DFT results

PBE0 predicts that Cd4ZnS2Te3 in R3m has a calculated bandgap energy of 1.61 eV. When unstrained MgSiN2 (Pna21) is measured, the thermal conductivity is 23 W/(m K) (ceramic, 300 K) and the thermal conductivity is 23 W/(m K) (polycrystal, 300 K). DFT-PBEsol predicts that chalcopyrite magnesium silicon nitride (under uniaxial strain of +1.5% in the [110] direction) has a lowest ω_opt(Γ) (< 0 if imaginary) of 282.3 cm-1, a κl,avg (300 K) of 54.12 W/m·K, a κL (⊥ c, 300 K) of 56.85 W/m·K, a lattice thermal conductivity parallel to c (300 K) of 48.65 W/m·K and a mean κ_lat of the monoisotopic crystal at room temperature of 57.11 W/m·K. DFT-HSE06 predicts that MgCdNb2S7 in C2 (remark: doubtful: the cell and its end members may not have kept one structure) has an energy of mixing ΔE_mix (reference states: Mg2Nb2S7 and Cd2Nb2S7, both in space group C2/m) of 8.834 meV atom⁻¹. SevenNet-l3i5 (machine-learned potential) predicts that Sr2ZrTiN4 in P4mm (remark: without LO-TO splitting) has a maximum zone-center phonon frequency (no LO-TO splitting) of 771 cm-1. DFT-PBEsol predicts that Hf2PdTe6 in R-3 has a formation energy of -0.57 eV/atom. Measurements on GaP0.5As0.5 (alloy, F-43m) find a smallest direct gap of 2.04 eV (polycrystal, 1e+17 carriers per cm³, 300 K, electroreflectance). MS0 gives CuPt-ordered Ga2PAs ((0001) in-plane biaxial strain of +1%) a calculated minimum direct energy gap of 1.355 eV. DFT-PBEsol gives Ge2SiN4 in Imma ((001) in-plane biaxial strain of -1.5%) (remark: without LO-TO splitting) a maximum zone-center phonon frequency (no LO-TO splitting) of 896 cm-1. DFT-HSE06 predicts that Zr2Mg in I4/mmm (in the unit cell of Zr2Cd) (remark: without LO-TO splitting) has a maximum zone-center phonon frequency (no LO-TO splitting) of 248 cm-1. optB86b-vdW predicts that NbNi2 in Fd-3m has a calculated bandgap energy of 0.00 eV. PET-MAD-S 1.6 (machine-learned potential) predicts that Hf2ZrRuN4 in P-6m2 has an atomic volume of 11.2 Å^3/atom. DFT-r2SCAN gives Zr8Co2NiPt in P422 a lowest ω_opt(Γ) (< 0 if imaginary) of 73.17 cm-1. HISS predicts that Ni5PTe2 in I4/mmm (in the unit cell of Ni5AsTe2) has a DOS near EF (about ±0.2 eV) of 0.377 states/eV per atom. DFT-r2SCAN predicts that BiAuF6 in Fm-3m (remark: doubtful: a missing or small moment may come from starting with too little spin, or none) has a formation energy of -1.71 eV/atom. DFT-PBEsol gives B11 TiAg a DOS near EF (about ±0.2 eV) of 0.464 states/eV per atom. PET-OMat-S (machine-learned potential) gives Be2CuInTe4 in I-42m a lowest ω_opt(Γ) (< 0 if imaginary) of 73.28 cm-1. Stillinger-Weber (force field) predicts that CdZn5S6 in P-4m2 has an atomic volume of 20.6 Å^3/atom. OFR2 gives PtNiGeSi in Pmn21 a formation energy of -0.48 eV/atom. PET-OMat-S+D3(BJ) (machine-learned potential) predicts that In2Ga2As3Sb in Amm2 has a formation energy of -0.15 eV/atom. DFT-PBEsol predicts that BeZn4S3Te2 in R3m ((10-10) in-plane biaxial strain of +1%) has a total energy per atom referenced to zero strain of 1.588 meV atom⁻¹ and an average of the two in-plane principal stresses (tension taken as positive) of 1.172 GPa. DFT (LDA) gives Sc2MnAgC in P4/mmm a total magnetic moment per atom of 0.00 μ_B/atom. DFT-HSE06 gives rock-salt scandium monoselenide a calculated bandgap energy of 0.00 eV. PET-OMat-S (machine-learned potential) predicts that TaFeIr2 in I-4m2 (remark: not the ground state; without LO-TO splitting) has a maximum zone-center phonon frequency (no LO-TO splitting) of 200 cm-1. DFT-r2SCAN predicts that Zn5S2Se2Te in R3m (+1.5% biaxial strain in the (10-10) plane) has a cell parameter along the c axis of 49.74 Å, a density of 4.892 g cm⁻³, a mean nearest-neighbour distance of 2.413 Å, a minimum distance from Zn to its nearest neighbors of 2.337 Å, a maximum first-shell bond length around zinc of 2.662 Å and an out-of-plane strain normal to (10-10) of -1.133 %. DFT-PBEsol gives CaNbO3 in Imma an atomic volume of 12.2 Å^3/atom.